First-principles data

Compound	Symmetry	Case	Theory	Remark	Result	observed
InGa3NP2As	Pmm2	(001)-plane biaxial strain: -3%	LDA	-	strain energy Es 15.82 meV atom⁻¹; mean in-plane stress σ∥ (positive = tensile) -4.600 GPa	-
Zr2Zn3Al	Pmm2	-	GGA-PBEsol	-	volume 16.9 A^3/atom	-
α-germanium telluride	R3m	(0001)-plane biaxial strain: +1%	r²SCAN	doubtful: two programs disagree under PBEsol	average κL at 300 K 2.943 W/(m·K); κL (⊥ c, 300 K) 3.607 W/(m·K); isotropic average of the lattice thermal conductivity tensor at 300 K in the absence of isotopic disorder 3.018 W/(m·K)	GeTe (R3m): thermal conductivity 3 W/(m K) (1e+21 carriers per cm³, 300 K, lattice part, pristine, p-type); unstrained GeTe (R3m): thermal conductivity 7 W/(m K) (300 K)
MgRuAs	P4/nmm	-	PBEsol+DMFT	-	largest persistent d-electron local moment in the paramagnet 0.090 μ_B; max. instantaneous d moment 1.409 μ_B; mass enhancement m*/m 1.090	-
Hf3ScN	Cmcm	-	HSE	-	ΔEf -0.73 eV per atom	-
Al3NP2	Imm2	-	vdW-DF2	-	ΔEf -0.96 eV per atom	-
ordered ZnS0.25Te0.75	P3m1	-	r²SCAN	-	lowest ω_opt(Γ) (< 0 if imaginary) 35.80 cm^-1	-
Rb2K2Sr3CaBi4	Fmm2	-	r²SCAN	-	ΔEf -0.86 eV per atom	-
MgCd2SeSTe	Cm	+1% biaxial strain in the (001) plane	GGA-PBEsol	-	strain energy Es 0.976 meV atom⁻¹; mean in-plane stress σ∥ (positive = tensile) 0.547 GPa	-
potassium azide (KN3)	R-3m	-	r2SCAN+D3(BJ)-ATM	-	ΔEf -0.20 eV per atom	KN3 (I4/mcm): formation enthalpy -0.33 kcal/mol
copper(I) phosphate (Cu3PO4)	P-43m	-	GGA-PBEsol	-	ΔEf -1.06 eV per atom	-
Cd2HgSTe2	Cm	-	GGA-PBEsol	-	lowest ω_opt(Γ) (< 0 if imaginary) 26.99 cm^-1; average κL at 300 K 1.793 W/(m·K); isotropic average of the lattice thermal conductivity tensor at 300 K in the absence of isotopic disorder 1.803 W/(m·K)	-
Cs4Ca2Te3S	Cm	under +4.5% shear between [001] and [010]	DD-r2SCANH	-	computed minimum direct band gap 4.202 eV	-
In2AlNSb2	P3m1	under an applied pressure of 6 GPa	r2SCAN+rVV10	-	density of electronic states g(E) within roughly 0.2 eV on either side of the Fermi level 0.165 states/eV per atom	-
PbSi5	C2/m	(001)-plane biaxial strain: -1.2%	GGA-PBEsol	-	strain energy Es 2.952 meV atom⁻¹; mean in-plane stress σ∥ (positive = tensile) -1.748 GPa	-
Al4Te3SeAt4	P1	under an applied pressure of 2 GPa	r2SCAN+D3(BJ)	-	computed electronic band gap 1.46 eV	-
KLaSn2O6	Imm2	-	GGA-PBEsol	-	ΔEf -2.18 eV per atom	-
PdIn2SnBi	P3m1	lattice parameters set to CuIn2SnBi values	PET-OMat-S (machine-learned potential)	-	lowest ω_opt(Γ) (< 0 if imaginary) 62.58 cm^-1	-
C49 hafnium disilicide	-	under an applied pressure of 4 GPa	r2SCAN+SOC	-	density of electronic states g(E) within roughly 0.2 eV on either side of the Fermi level 0.212 states/eV per atom	-
ordered TaW0.5Mo1.5	Amm2	-	vdW-DF3-opt2	-	density of electronic states g(E) within roughly 0.2 eV on either side of the Fermi level 0.509 states/eV per atom	-
AlFBrI	R3m	-	BEEF-vdW	-	ΔEf -1.24 eV per atom	-
ilmenite sodium niobate	-	-	r²SCAN	-	volume 12.8 A^3/atom	volume 12.83 Å³/atom (diffraction)
CsRbNa2Zr2O6	Amm2	-	r²SCAN	-	computed electronic band gap 4.51 eV	-
Ti2P	P-62m	-	r²SCAN	-	ΔEf -1.16 eV per atom	-